## double perovskite Ba₂CoMoO₆, vanadium replacing Mo, 1 out of 4
r²SCAN results
length of lattice vector a: 8.020 angstrom
mean distance between the dopant and its 6 nearest neighbours: 1.929 angstrom
change in average atomic volume: -1.369 %

## MgS<sub>2</sub>Te<sub>2</sub>Zn<sub>3</sub> (Pmm2, #25)
HSE results
length of lattice vector a: 4.134 angstrom
b: 4.167 angstrom
c: 11.61 angstrom
mass density: 4.480 g/cm³
⟨d<sub>NN</sub>⟩: 2.495 angstrom
S–neighbour distance averaged over the 4 closest atoms: 2.426 angstrom

## intermetallic MoAl<sub>5</sub> (P6<sub>3</sub>22, #182), Be atom occupying an Al lattice site (Be<sub>Al</sub>) (site 1 of 3), 1 in every 40 substituted
r²SCAN results
length of lattice vector a: 4.860 angstrom
c: 8.815 angstrom
mean distance between the dopant and its 12 nearest neighbours: 2.735 angstrom
change in average atomic volume: -0.709 %

## uranium molybdenum boride UMoB<sub>4</sub> (Cmmm, #65), Ta atom occupying a U lattice site (Ta<sub>U</sub>), 1 in every 4 substituted
GGA-PBEsol results
length of lattice vector a: 7.275 angstrom
b: 9.278 angstrom
c: 3.538 angstrom
mean distance between the dopant and its 18 nearest neighbours: 2.751 angstrom
change in average atomic volume: -2.412 %

## diiron boride (I4/mcm, #140)
GGA-PBEsol results
length of lattice vector a: 4.983 angstrom
c: 4.156 angstrom
expt.: a = 5.1, c = 4.24 Å (CuAl2 type (C16))

## intermetallic Sc<sub>2</sub>Sn<sub>3</sub>Bi (I4<sub>1</sub>/amd, #141), Ge atom occupying a Sn lattice site (Ge<sub>Sn</sub>) (next to 2 Bi, 6 Sc and 4 Sn), 1 in every 12 substituted
r²SCAN results
length of lattice vector a: 4.286 angstrom
c: 31.86 angstrom
mean distance between the dopant and its 12 nearest neighbours: 3.276 angstrom
change in average atomic volume: -1.234 %

## BiSb<sub>2</sub>ScTe<sub>6</sub> (R3m, #160)
r2SCAN+D3(BJ) results
length of lattice vector a: 4.262 angstrom
c: 62.17 angstrom

## Cs2NaFeCl6 double perovskite (Fm-3m)
HSE results
length of lattice vector a: 10.45 angstrom
mass density: 3.245 g/cm³
⟨d<sub>NN</sub>⟩: 2.703 angstrom
shortest interatomic distance: 2.401 angstrom
expt.: a = 10.333 Å (X-ray powder diffraction)

## copper(II) oxide (P4<sub>2</sub>/mmc, #131), Mn atom occupying a Cu lattice site (Mn<sub>Cu</sub>), 1 in every 16 substituted
r²SCAN results
length of lattice vector a: 2.884 angstrom
c: 5.184 angstrom
mean distance between the dopant and its 4 nearest neighbours: 1.888 angstrom
change in average atomic volume: 0.452 %

## cubic ClNaO<sub>3</sub>, Sr atom occupying a Na lattice site (Sr<sub>Na</sub>), 1 in every 8 substituted
r²SCAN results
length of lattice vector a: 6.587 angstrom
mean distance between the dopant and its 6 nearest neighbours: 2.548 angstrom
change in average atomic volume: 2.119 %

## In3PSb2 (P-3m1), Si substituting for P, 1 in 4
r²SCAN results
length of lattice vector a: 4.092 angstrom
c: 10.66 angstrom
mean distance between the dopant and its 6 nearest neighbours: 2.794 angstrom
change in average atomic volume: 0.457 %

## magnesium gallium tin oxide Mg<sub>3</sub>Ga<sub>2</sub>SnO<sub>8</sub> (Cm, #8)
r²SCAN results
length of lattice vector a: 16.95 angstrom
b: 3.275 angstrom
c: 5.658 angstrom

## Hf3NbAl2 (P-3m1), V substituting for Hf (11-fold site), 1 in 18
r²SCAN results
length of lattice vector a: 4.764 angstrom
c: 5.752 angstrom
mean distance between the dopant and its 11 nearest neighbours: 2.905 angstrom
change in average atomic volume: -1.086 %

## fluorite-type CoSi2 (Fm-3m)
r²SCAN results
length of lattice vector a: 5.313 angstrom
mass density: 5.098 g/cm³
⟨d<sub>NN</sub>⟩: 2.300 angstrom
Si–neighbour distance averaged over the 4 closest atoms: 2.300 angstrom
expt.: a = 5.364 Å (cubic), density 4.9 g/cm³ (300 K)

## intermetallic Nb<sub>6</sub>WAl (Pm-3, #200)
r²SCAN results
length of lattice vector a: 5.196 angstrom

## CsPbInCl6 (P312), Au substituting for Pb, 1 in 6
GGA-PBEsol results
length of lattice vector a: 7.046 angstrom
c: 7.437 angstrom
mean distance between the dopant and its 6 nearest neighbours: 2.673 angstrom
change in average atomic volume: -1.966 %

## L12 Ni3Fe (Pm-3m), Ta substituting for Ni, 1 in 24
r²SCAN results
length of lattice vector a: 3.539 angstrom
mean distance between the dopant and its 12 nearest neighbours: 2.563 angstrom
change in average atomic volume: 2.199 %

## Ag₂CuTaTe₄ (No. 111)
GGA-PBEsol results
length of lattice vector a: 6.256 angstrom
c: 5.947 angstrom
mass density: 6.926 g/cm³
⟨d<sub>NN</sub>⟩: 2.611 angstrom
Ag–neighbour distance averaged over the 4 closest atoms: 2.729 angstrom

## mercury zinc sulfide Hg<sub>2</sub>ZnS<sub>3</sub> (C2, #5)
r2SCAN+D3(BJ) results
length of lattice vector a: 6.446 angstrom
b: 4.364 angstrom
c: 9.411 angstrom
∠(a, c) of the conventional cell: 95.50 °

## half-Heusler AlLiSi
r²SCAN results
length of lattice vector a: 5.918 angstrom
expt.: a = 5.922 Å (MgAgAs type)

## Ti2CrTa3C6 (P-1)
GGA-PBEsol results
length of lattice vector a: 3.092 angstrom
b: 5.284 angstrom
c: 8.083 angstrom

## vysotskite (palladium(II) sulfide) (P4<sub>2</sub>/m, #84), Cd atom occupying a Pd lattice site (Cd<sub>Pd</sub>) (site 2 of 3), 1 in every 16 substituted
HSE results
length of lattice vector a: 6.537 angstrom
c: 6.590 angstrom
mean distance between the dopant and its 4 nearest neighbours: 2.557 angstrom
change in average atomic volume: 2.227 %

## GeSc<sub>2</sub>SiV<sub>2</sub> (P4mm, #99)
r²SCAN results
length of lattice vector a: 3.739 angstrom
c: 7.208 angstrom

## ruthenium rhodium aluminum silicide RuRhAlSi (F-43m, #216)
r²SCAN results
length of lattice vector a: 5.881 angstrom
mass density: 8.458 g/cm³
⟨d<sub>NN</sub>⟩: 2.547 angstrom
shortest interatomic distance: 2.547 angstrom

## kesterite CZTSe (I-4, #82), Ru atom occupying a Sn lattice site (Ru<sub>Sn</sub>), 1 in every 4 substituted
r²SCAN results
length of lattice vector a: 5.661 angstrom
c: 11.28 angstrom
mean distance between the dopant and its 4 nearest neighbours: 2.386 angstrom
change in average atomic volume: -2.266 %

## Ti4N5 (I4/m), V substituting for Ti, 1 in 16
r²SCAN results
length of lattice vector a: 6.653 angstrom
c: 4.125 angstrom
mean distance between the dopant and its 6 nearest neighbours: 2.074 angstrom
change in average atomic volume: -0.322 %

## cadmium sulphide (Cm, #8)
GGA-PBEsol results
length of lattice vector a: 7.144 angstrom
b: 4.129 angstrom
c: 20.33 angstrom
mass density: 4.835 g/cm³
⟨d<sub>NN</sub>⟩: 2.525 angstrom
Cd–neighbour distance averaged over the 4 closest atoms: 2.526 angstrom
expt.: CdS (P63mc): density 4.84 g/cm³ (300 K)

## ThCuAsO (P4/nmm), Y substituting for Th, 1 in 8
r²SCAN results
length of lattice vector a: 3.949 angstrom
c: 8.489 angstrom
mean distance between the dopant and its 4 nearest neighbours: 2.345 angstrom
change in average atomic volume: -0.479 %

## HfNb2Mo3 (P4/mmm)
r²SCAN results
length of lattice vector a: 3.236 angstrom
c: 9.824 angstrom

## intermetallic Nb<sub>4</sub>V<sub>2</sub>Mo<sub>3</sub> (P-3m1, #164)
r²SCAN results
length of lattice vector a: 4.526 angstrom
c: 8.168 angstrom
mass density: 8.726 g/cm³
⟨d<sub>NN</sub>⟩: 2.677 angstrom
shortest interatomic distance: 2.624 angstrom

## potassium gold antimonide K<sub>2</sub>AuSb (Cmcm, #63), Se atom occupying a Sb lattice site (Se<sub>Sb</sub>), 1 in every 8 substituted
r²SCAN results
length of lattice vector a: 10.36 angstrom
b: 7.920 angstrom
c: 6.536 angstrom
mean distance between the dopant and its 2 nearest neighbours: 2.836 angstrom
change in average atomic volume: -1.422 %

## lanthanum copper oxide LaCuO<sub>2</sub> (P6<sub>3</sub>/mmc, #194), Co atom occupying a Cu lattice site (Co<sub>Cu</sub>), 1 in every 8 substituted
r²SCAN results
length of lattice vector a: 3.851 angstrom
c: 11.25 angstrom
mean distance between the dopant and its 2 nearest neighbours: 1.760 angstrom
change in average atomic volume: -0.021 %